DFT results

Pb3S2Se in I4/mmm, #139, chlorine dopant on a selenium site, 1 in 5 by DFT (r2SCAN) → lattice constant a 4.280 Å, lattice constant c 18.15 Å, mean distance from the doped site to its 6 nearest neighbours 3.131 Å, change in volume per atom 0.333 %
HfTiN2 in P4/mmm, #123, selenium dopant on a nitrogen site (next to 2 Hf and 4 Ti), 1 in 16 by DFT (PBEsol) → lattice constant a 3.127 Å, lattice constant c 4.470 Å, mean distance from the doped site to its 6 nearest neighbours 2.463 Å, change in volume per atom 4.580 %
MgZn5S3Se3 in P3m1, #156 by DFT (PBEsol) → lattice constant a 3.921 Å, lattice constant c 19.26 Å
B1 BaS by DFT (LDA) → lattice constant a 6.306 Å, density 4.486 g/cm³, mean distance to the nearest neighbour 3.153 Å, shortest distance between two atoms 3.153 Å; vs experimental value: a = 6.386 Å (powder, XRD), density 4.25 g/cm³